DFT results

ordered SnYCuAs1.5P0.5 [Cm, monoclinic] by PET-MAD-S 1.6 (machine-learned potential) => volume 23 Å3/atom
YCuMg5 [P4/mmm, tetragonal] by DFT-PBEsol => volume 22 Å3/atom
Ti2MoAu [Ama2, orthorhombic] by BEEF-vdW => volume 17 Å3/atom
Ce2O2S [P-3m1, trigonal] by DFT-PBEsol => volume 18 Å3/atom
Li2AgIn [F-43m] by PET-OMAD-S (machine-learned potential) => volume 17 Å3/atom; vs experiment: volume = 17.74 Å³/atom (diffraction)
NaTl2InBr4 [P2/m] by DFT (r2SCAN) => volume 34 Å3/atom
BaAg2Br8 [I422, tetragonal] by DFT-PBEsol => volume 31 Å3/atom
Cd4Mg2Se3STe2 [C2] by SevenNet-l3i5 (machine-learned potential) => volume 30 Å3/atom
VSTe [P-6m2, hexagonal] by rVV10 => volume 22 Å3/atom
ordered YHf0.5Ti1.5Ir2 [C222, orthorhombic] by PET-OMat-S (machine-learned potential) => volume 20 Å3/atom
Ba2IrO4 [I4/mmm, tetragonal], -0.5% [110] uniaxial strain by MACE-MPA-0 (machine-learned potential) => volume 16 Å3/atom
Sc2Cu2S2TeSe [Cm] by GAM => volume 22 Å3/atom
Ru3Al5 [P-6m2, hexagonal] by optB86b-vdW => volume 15 Å3/atom
BeO2 (beryllium peroxide) [Pa-3, cubic] by rMS-RPBEl => volume 7 Å3/atom
MoPd4 [R-3m, rhombohedral], +0.75% (0001) biaxial strain by TM => volume 15 Å3/atom
ordered ZnS0.625Te0.375 [P3m1, trigonal] by Stillinger-Weber (force field) => volume 23 Å3/atom